Simulation summary

M-dysprosium niobate was studied in HSE06 (remark: 4f levels left out), where its computed VBM–CBM gap equals 5.24 eV. In experiments on DyNbO4 (C2/c), the band gap is 4.93 eV (monoclinic fergusonite, powder, UV-vis diffuse reflectance).

Within r2SCAN, the (111) facet of MgNTi3 in Pm-3m, #221 is found to have a work function φ of 4.47 eV.

ordered Ba0.5Ca0.5Te2 in P4/nbm, #125 was studied in r²SCAN+rVV10, where its heat of formation equals -1.33 eV per atom.

Within r2SCAN, CuIr2O6 in P321, #150 is found to have a ρ_calc of 9.95 g cm⁻³, an E_hull (compound itself excluded from the hull) of 66 meV per atom, a cohesive energy per atom of 4.68 eV per atom and a density of states at the Fermi energy of 0.59 per eV per atom.

orthorhombic potassium niobate was studied in r2SCAN, where its lowest antisite pair formation energy equals 5.57 eV.

I6Li2Te in R-3, #148 was studied in r²SCAN+D4, where its heat of formation equals -0.71 eV per atom.

NZr2 in Pmmn, #59 was studied in r2SCAN, where its computed VBM–CBM gap equals 0.00 eV.

Within r2SCAN, the (102) facet of ordered CuIn0.5Ga0.5Te2 in I-4, #82 is found to have a surface energy per unit area of 0.39 J/m^2.

Within G0W0 with the Wannier-Mott model (from r²SCAN), As2SeTe2 in R-3m, #166 (remark: with the binding by the Wannier-Mott model) is found to have a computed optical band gap (G0W0-BSE) of 0.62 eV and a lowest G₀W₀-BSE excitation energy at Q = 0 of 0.62 eV. Experimentally, As2SeTe2 (amorphous) has an optical gap of 0.83 eV (298 K, photon energy where absorption coefficient is about 8 cm-1, optical transmission).

Within r2SCAN, AgAsIn2Se2 in I-4m2, #119 is found to have a ρ_calc of 5.59 g cm⁻³, an E_hull (compound itself excluded from the hull) of 10 meV per atom, a cohesive energy per atom of 3.07 eV per atom and a density of states at the Fermi energy of 0.00 per eV per atom.

scheelite zirconium germanate was studied in TASK, where its computed TASK band gap indirectness (E_dir − Eg) equals 0.13 eV.

BCuHg2Se4 in I-42m, #121 was studied in HSE06, where its computed VBM–CBM gap equals 0.85 eV.

Within r²SCAN+D4, S5Zr in Cmcm, #63 is found to have a ρ_calc of 3.08 g cm⁻³, an E_hull (compound itself excluded from the hull) of 176 meV per atom and a density of states at the Fermi energy of 0.01 per eV per atom.

BaMg2F6 in P4/mmm was studied in r²SCAN, harmonic, where its min. optical phonon freq. at Γ (DFT-r2SCAN, neg. if imag.) equals 120 cm-1, its highest optical phonon frequency at the Gamma point calculated with r2SCAN without LO/TO splitting equals 644 cm-1, its lowest r2SCAN vibrational frequency among modes that double the unit cell (negative for an imaginary mode) equals 31 cm-1, its r²SCAN minimum phonon frequency (negative if imaginary, otherwise set to 0) equals 0 cm-1, its ω_max (r2SCAN) equals 702 cm-1 and its phonon DOS centroid (r2SCAN) equals 269 cm-1.

Within r2SCAN, TiAl3-type Pd3V is found to have a ρ_calc of 10.51 g cm⁻³, an E_hull (compound itself excluded from the hull) of -23 meV per atom and a density of states at the Fermi energy of 0.74 per eV per atom.

AlFe8Ta2Ti in P3m1, #156 was studied in r2SCAN, where its computed VBM–CBM gap equals 0.00 eV.

Within r²SCAN+rVV10, rhombohedral Ir3Te8 is found to have a G-modulus of 59 GPa and a Young's modulus of elasticity of 142 GPa.

Within r²SCAN+rVV10, BiCoSb14Te24 in Cm is found to have a ρ_calc of 6.48 g cm⁻³, an E_hull (compound itself excluded from the hull) of 25 meV per atom, a cohesive energy per atom of 2.79 eV per atom and a density of states at the Fermi energy of 0.21 per eV per atom.

Within HSE06, C6Te2F12 in P21/c is found to have a computed VBM–CBM gap of 2.99 eV.

Within r²SCAN+rVV10, the (101) surface of CsY3O5 in Pnma is found to have an ionization potential (IP) of 3.81 eV.

Sr3Fe2O5 in Immm was studied in r²SCAN+U, where its ρ_calc equals 5.18 g cm⁻³ and its E_hull (compound itself excluded from the hull) equals 15 meV per atom.

MgTiPt2 in Fm-3m was studied in r²SCAN+rVV10, where its net magnetic moment μ equals 0.00 μB per atom.

The (001) facet of KMn2N2 in I4/mmm, #139 was studied in RPBE, where its DFT (RPBE) adsorption energy for H* equals 0.11 eV.

Cr3Si-type Nb3Sb was studied in PBEsol, where its ρ_calc equals 9.26 g cm⁻³, its E_hull (compound itself excluded from the hull) equals -140 meV per atom and its density of states at the Fermi energy equals 0.39 per eV per atom. In experiments on Nb3Sb (Pm-3n), the density is 9.126 g/cm³ (β-W).